Ti4SrBa3O12 (I4mm, tetragonal); DFT-HSE06; theoretical bandgap 3.32 eV
Ga2Se2S (Imm2, orthorhombic); DFT-HSE06; theoretical bandgap 2.44 eV
SiTeS (C2/m); DFT-HSE06; theoretical bandgap 2.15 eV
Tb2Zr2O7 (Fd-3m); DFT-HSE06 (remark: 4f levels left out); theoretical bandgap 4.43 eV
BaCa2Br6 (P-31m); DFT-HSE06; theoretical bandgap 5.93 eV
Ti5Mn4Cu (P4/mmm); DFT-r2SCAN; theoretical bandgap 0.00 eV
alpha-quartz SiO2 (P3121); DFT-HSE06; theoretical bandgap 7.78 eV [observed: band gap 9.0 eV (quartz, approximate)]
LaMg2Cu2 (C2/m); DFT-r2SCAN; theoretical bandgap 0.00 eV
Ba(OCN)I (Pnma); DFT-HSE06; theoretical bandgap 5.66 eV
LiMgAlH6 (P321); DFT-HSE06; theoretical bandgap 4.54 eV
MnAgAs2O7 (P1, triclinic); DFT-HSE06; theoretical bandgap 1.91 eV
CsTe2S4 (P21/c, monoclinic); DFT-HSE06; theoretical bandgap 1.51 eV
Ag2BaSiTe4 (I-42m, tetragonal); r2SCAN+rVV10; theoretical bandgap 0.22 eV
Fe4YB (P6/mmm, hexagonal); DFT-r2SCAN; theoretical bandgap 0.00 eV
β-manganese(II) pyrovanadate (C2/m, monoclinic); r2SCAN+U; theoretical bandgap 1.29 eV [observed: band gap 1.75 eV (beta, monoclinic thortveitite-like, powder, UV-vis diffuse reflectance)]
NaSi2O5H (C2/m, monoclinic); DFT-r2SCAN; theoretical bandgap 5.34 eV